DFT results

## AlSCl (P21/m, monoclinic)
r²SCAN+D3(BJ) results
bulk elastic modulus: 16 GPa

## CrPt5 (Cmmm, orthorhombic)
MACE-MPA-0 (machine-learned potential) results
bulk elastic modulus: 243 GPa

## ZnSiPBi (Cc, monoclinic)
MACE-MPA-0 (machine-learned potential) results
bulk elastic modulus: 60 GPa

## Mg3PN3 (P63/mmc, hexagonal)
PET-OMat-S (machine-learned potential) results
bulk elastic modulus: 89 GPa

## PbSi4O9 (C2)
DFT-PBEsol results
bulk elastic modulus: 142 GPa

## SrIr3Ga2 (P6/mmm, hexagonal)
DFT-PBEsol results
bulk elastic modulus: 169 GPa

## MgCdO2 (P4/mmm)
vdW-DF2 results
bulk elastic modulus: 125 GPa

## wurtzite zinc(II) sulfide (P63mc, hexagonal)
DFT (LDA) results
bulk elastic modulus: 94 GPa
measured: bulk modulus 76 GPa (single crystal)

## CuBi3O6 (P2/m, monoclinic)
MACE-MPA-0 (machine-learned potential) results
bulk elastic modulus: 82 GPa

## Cd2BO3F (R-3c)
DFT-PBEsol results
bulk elastic modulus: 67 GPa

## Al3Co (Immm, orthorhombic)
MACE-MPA-0 (machine-learned potential) results
bulk elastic modulus: 110 GPa

## TaWIrCo5 (Amm2, orthorhombic)
DFT-PBEsol results
bulk elastic modulus: 306 GPa

## CsK2I3 (P-3m1, trigonal)
DFT-HSE06 results
bulk elastic modulus: 10 GPa

## BaAg2AlTe4 (I-42m)
PET-MAD-S 1.6 (machine-learned potential) results
bulk elastic modulus: 36 GPa

## NbWMoSe6 (P3m1, trigonal)
GFN1-xTB (tight binding) results
remark: doubtful: it relaxed to a cell whose proportions differ from the given one's by over 8%
bulk elastic modulus: 55 GPa

## NaCd2InS4 (I-42m)
DFT-PBEsol results
bulk elastic modulus: 49 GPa

## Ba5Mg (P-62m, hexagonal)
DFT-HSE06 results
bulk elastic modulus: 8 GPa

## CuTlSe2 (P-4m2, tetragonal)
DFT-r2SCAN results
bulk elastic modulus: 53 GPa

## ordered Cd0.5Hg0.5Se (P4/mmm, tetragonal)
DFT-r2SCAN results
bulk elastic modulus: 68 GPa

## RbKHgTe (F-43m)
DFT-r2SCAN results
bulk elastic modulus: 16 GPa

## HfAu8 (I4/mmm, tetragonal)
MACE-MPA-0 (machine-learned potential) results
bulk elastic modulus: 132 GPa

## Sr3SnSe (Pm-3m, cubic)
GAM results
bulk elastic modulus: 24 GPa

## TiWS3Se (R3m, rhombohedral)
r²SCAN+D3(BJ) results
bulk elastic modulus: 54 GPa

## SrLaZn2Si2 (C2/m)
PET-OMat-S (machine-learned potential) results
bulk elastic modulus: 62 GPa

## Nb6NiPt (Pm-3, cubic)
DFT-HSE06 results
bulk elastic modulus: 212 GPa

## YScGe2O7 (C2, monoclinic)
DFT-r2SCAN results
bulk elastic modulus: 136 GPa

## HfTeSe4 (C2/m, monoclinic)
PET-MAD-S 1.6+D3(BJ) (machine-learned potential) results
bulk elastic modulus: 27 GPa

## NbRu2Zn (Fm-3m, cubic)
DFT-HSE06 results
bulk elastic modulus: 242 GPa

## Ba4Ni (Pm-3m, cubic)
DFT-PBEsol results
bulk elastic modulus: 15 GPa

## TaW2Cu (Fm-3m, cubic)
EAM (force field) results
bulk elastic modulus: 228 GPa

## ordered Si0.5Ge0.5S2 (P1, triclinic)
MACE-MPA-0 (machine-learned potential) results
bulk elastic modulus: 23 GPa

## La2Si2O7 (Fd-3m)
DFT-PBEsol results
bulk elastic modulus: 207 GPa